Computed values

formula; space group; case; functional; remark; result; measured
Cd2GeSe4; #82; -; r2SCAN meta-GGA; -; "calculated largest energy gap near the Fermi level 1.444 eV; calculated highest occupied to lowest unoccupied eigenvalue gap 1.444 eV"; -
BaGa4O7; #15; -; DSH; -; "calculated largest energy gap near the Fermi level 6.209 eV; calculated highest occupied to lowest unoccupied eigenvalue gap 6.209 eV"; -
As5Ga8Sb3; #25; -; HSE06 hybrid DFT; -; "calculated largest energy gap near the Fermi level 0.669 eV; calculated highest occupied to lowest unoccupied eigenvalue gap 0.669 eV"; -
FrScSe2; #194; As_{Se}, sublattice concentration 1/16; HSE06 hybrid DFT; -; "calculated largest energy gap near the Fermi level 1.003 eV; calculated highest occupied to lowest unoccupied eigenvalue gap 0.420 eV; cell spin magnetic moment 1 μ_B; largest single-site spin moment (m_max) 0.302 μ_B"; -
zinc-blende MgSe; F-43m; Cr substituting for Mg, 6.25% Cr; HSE06 hybrid DFT; doubtful: differences from other cells or methods may come from unequal k-meshes, smearings or other settings; "calculated largest energy gap near the Fermi level 1.228 eV; calculated highest occupied to lowest unoccupied eigenvalue gap 1.136 eV"; undoped MgSe (zinc blende, F-43m): band gap = 4.05 eV (300 K)
CdCu2S3SeSn; #8; -; AK13; -; "calculated largest energy gap near the Fermi level 1.005 eV; calculated highest occupied to lowest unoccupied eigenvalue gap 0.655 eV"; -
CrNiF6; R-3; Cl substituting for F, 1 in 24; SCAN+rVV10; -; "calculated largest energy gap near the Fermi level 1.684 eV; calculated highest occupied to lowest unoccupied eigenvalue gap 0.166 eV"; -
BC4KN4; #88; neutral V_{C}, 40-site supercell; r²SCAN50; -; "calculated largest energy gap near the Fermi level 9.102 eV; calculated highest occupied to lowest unoccupied eigenvalue gap 9.102 eV; cell spin magnetic moment 2 μ_B; largest single-site spin moment (m_max) 1.213 μ_B"; -
NiO (nickelous oxide); #166; As_{O}, sublattice concentration 1/14; HSE06 hybrid DFT; -; "calculated largest energy gap near the Fermi level 2.131 eV; calculated highest occupied to lowest unoccupied eigenvalue gap 0.000 eV"; undoped NiO (R-3m): band gap = 4.0 eV (powder, O K-edge x-ray emission and absorption)
AlC2KO6; #148; N_{O}, dopant: N, 4.17%; DFT (PBEsol); doubtful; calculated largest energy gap near the Fermi level 2.912 eV; -
Ga2S2Te; #109; Sn_{Te}, sublattice concentration 1/6; HISS; doubtful; calculated largest energy gap near the Fermi level 1.375 eV; -
KTlCl2; R-3m; -; DFT-LDA; -; "calculated largest energy gap near the Fermi level 3.376 eV; calculated highest occupied to lowest unoccupied eigenvalue gap 3.376 eV"; -
In3P2Sb; #4; -; HSE06 hybrid DFT; -; "calculated largest energy gap near the Fermi level 0.738 eV; calculated highest occupied to lowest unoccupied eigenvalue gap 0.738 eV"; -
powellite (calcium molybdenum oxide); -; Lu_{Ca}, dopant: Lu, 25%; optPBE-vdW; -; "calculated largest energy gap near the Fermi level 3.146 eV; calculated highest occupied to lowest unoccupied eigenvalue gap 0.000 eV"; undoped CaMoO4 (tetragonal scheelite, I41/a): band gap = 4.5 eV (single crystal, optical absorption)
Al3InP4; #7; neutral V_{P} (site 3 of 4), 32-site supercell; HSE06 hybrid DFT; -; "calculated largest energy gap near the Fermi level 1.019 eV; calculated highest occupied to lowest unoccupied eigenvalue gap 0.229 eV; cell spin magnetic moment 1 μ_B; largest single-site spin moment (m_max) 0.085 μ_B"; -
CrN2 (chromium dinitride); #194; neutral O_{i}, 54-site supercell; DFT (PBEsol); -; "calculated largest energy gap near the Fermi level 0.417 eV; calculated highest occupied to lowest unoccupied eigenvalue gap 0.417 eV"; -
Hf2Se8TiZr; #12; In_{Hf}, sublattice concentration 1/8; r²SCAN+rVV10; -; "calculated largest energy gap near the Fermi level 0.381 eV; calculated highest occupied to lowest unoccupied eigenvalue gap 0.000 eV"; -
Al2AsGa4Sb5; #156; -; M06-SX; -; "calculated largest energy gap near the Fermi level 0.294 eV; calculated highest occupied to lowest unoccupied eigenvalue gap 0.294 eV"; -
Ba2ZnReO6; Fm-3m; neutral Re vacancy, 40-atom cell; optB88-vdW; doubtful: the moment doesn't fit the electron count, so bands are partly filled on this k-mesh; "calculated largest energy gap near the Fermi level 1.153 eV; calculated highest occupied to lowest unoccupied eigenvalue gap 0.000 eV"; -
4H-ZnS; P63mc; -; DSH; -; "calculated largest energy gap near the Fermi level 4.043 eV; calculated highest occupied to lowest unoccupied eigenvalue gap 4.043 eV"; band gap = 3.85 eV (4H)
Al4GaIn3P8; #156; -; HSE06 hybrid DFT; -; "calculated largest energy gap near the Fermi level 1.667 eV; calculated highest occupied to lowest unoccupied eigenvalue gap 1.667 eV"; -
Ga8NP7; #146; neutral V_{Ga} (site 4 of 4), 32-site supercell; HSE06 hybrid DFT; -; "calculated largest energy gap near the Fermi level 0.710 eV; calculated highest occupied to lowest unoccupied eigenvalue gap 0.000 eV"; -
Cl2Cs2F4Rh; #139; -; HISS; doubtful; calculated largest energy gap near the Fermi level 3.064 eV; -
In2Ge2O7; Fd-3m; -; HSE12s; -; "calculated largest energy gap near the Fermi level 3.731 eV; calculated highest occupied to lowest unoccupied eigenvalue gap 3.731 eV"; In2Ge2O7 (C2/m): band gap = 4.43 eV
MgZnGa2Al2O8; Imm2; neutral Ga-on-Al antisite, 28-atom cell; DFT (PBEsol); -; "calculated largest energy gap near the Fermi level 3.402 eV; calculated highest occupied to lowest unoccupied eigenvalue gap 3.402 eV"; -
In5P2As3; C2; Si substituting for P, 1 in 6; HSE06 hybrid DFT; -; "calculated largest energy gap near the Fermi level 0.622 eV; calculated highest occupied to lowest unoccupied eigenvalue gap 0.000 eV"; In5P2As3 (alloy, F-43m): band gap = 0.79 eV (film, 77 K, photoluminescence)
Al3As6BGa2; #8; neutral Ga_{i}, 72-site supercell; DFT-LDA; doubtful; calculated largest energy gap near the Fermi level 0.279 eV; -
SrSnO3 (strontium tin oxide); #74; -; B3LYP; -; "calculated largest energy gap near the Fermi level 3.745 eV; calculated highest occupied to lowest unoccupied eigenvalue gap 3.745 eV"; SrSnO3 (perovskite, Pnma): optical gap = 4.06 eV
Al2O4Sn; #40; -; r²SCAN+rVV10; -; "calculated largest energy gap near the Fermi level 3.962 eV; calculated highest occupied to lowest unoccupied eigenvalue gap 3.962 eV"; -
chalcopyrite BCuSe2; -; Bi_{Se}, dopant: Bi, 25%; HSE06 hybrid DFT; -; "calculated largest energy gap near the Fermi level 1.321 eV; calculated highest occupied to lowest unoccupied eigenvalue gap 0.000 eV"; -
Ge7S3SeTe3; #1; -; HSEsol; doubtful; "calculated largest energy gap near the Fermi level 0.336 eV; calculated highest occupied to lowest unoccupied eigenvalue gap 0.336 eV"; -
HfO7Sc2Si; #8; Se_{O} (site 3 of 5), dopant: Se, 3.57%; TASK; -; "calculated largest energy gap near the Fermi level 4.705 eV; calculated highest occupied to lowest unoccupied eigenvalue gap 4.705 eV"; -